With r2SCAN, we obtain for NaNdO2 (space group #141) a root-mean-square displacement of Na along one axis at 0 K of 0.072 Å, a root-mean-square displacement of Nd along one axis at 0 K of 0.032 Å and a root-mean-square displacement of O along one axis at 0 K of 0.059 Å.
Calculations on p-type conduction in K3(B12H12)Br (space group #166) with r2SCAN+SOC yield a Seebeck coefficient S at T = 300 K and doping concentration 1e+18 cm⁻³ of 716 uV/K, a Seebeck coefficient S at T = 300 K and doping concentration 1e+19 cm⁻³ of 517 uV/K, a Seebeck coefficient S at T = 300 K and doping concentration 1e+20 cm⁻³ of 320 uV/K and a Seebeck coefficient S at T = 300 K and doping concentration 1e+21 cm⁻³ of 126 uV/K.
Calculations on n-type conduction in BaSn2 (space group #164) with HSE06+SOC yield a Seebeck coefficient S at T = 900 K and doping concentration 1e+18 cm⁻³ of -2 uV/K, a Seebeck coefficient S at T = 900 K and doping concentration 1e+19 cm⁻³ of -10 uV/K, a Seebeck coefficient S at T = 900 K and doping concentration 1e+20 cm⁻³ of -89 uV/K and a Seebeck coefficient S at T = 900 K and doping concentration 1e+21 cm⁻³ of -105 uV/K.
Calculations on ZnO (space group F-43m) with r2SCAN (remark: without LO-TO splitting) yield an ω_max(Γ) of 391 cm-1. Measurements on ZnO (P63mc) find a highest zone-centre phonon of 552 cm⁻¹ (the silent B1 mode, at 10 K, by inelastic neutron scattering, on a single crystal).